Simulation summary

Q: What does r2SCAN meta-GGA give for tetragonal Ba₂OTe [P4/nmm] ((001) biaxial strain, ε = -1%)?
A: The volume is 31.8 A^3/atom.
In the lab, unstrained Ba2OTe (P4/nmm) shows a volume of 31.49 Å³/atom (200 K, diffraction).